Computed values

According to r2SCAN+U, TaCoSr3O7 [I4mm] has a volume of 14 Å³ per atom.
At the r2SCAN level, Ag2Pd5Si3 [Pnma] shows a volume of 15 Å³ per atom.
At the r2SCAN level, YTh4CdAs4 [I4/m] shows a volume of 28 Å³ per atom.
At the HSE06 level, Nd2NiHfAs2F4 [P3m1] shows a volume of 16 Å³ per atom.
According to r2SCAN+U+rVV10, Mo2Ru2Sc2CdCaBa8O24 [Pmm2] has a volume of 14 Å³ per atom.
At the r2SCAN+U+rVV10 level, CuFeC2O6 [C2/m] shows a volume of 11 Å³ per atom.
According to r2SCAN+rVV10, Ti2O7S [P2/c] has a volume of 11 Å³ per atom.
At the PBEsol level, Pd5NiBa3 [Imm2] shows a volume of 20 Å³ per atom.
At the r2SCAN+rVV10 level, SiS3 [C2] shows a volume of 27 Å³ per atom.
At the r2SCAN+rVV10 level, Ti2SiS5 [P-1] shows a volume of 19 Å³ per atom.
According to r2SCAN+rVV10, BiSc2F3 [Amm2] has a volume of 19 Å³ per atom.
As measured, AlLaO3 (Pm-3m) has a volume of 11.11 Å³/atom (diffraction). At the r2SCAN level, AlLaO3 [C2/c] shows a volume of 14 Å³ per atom.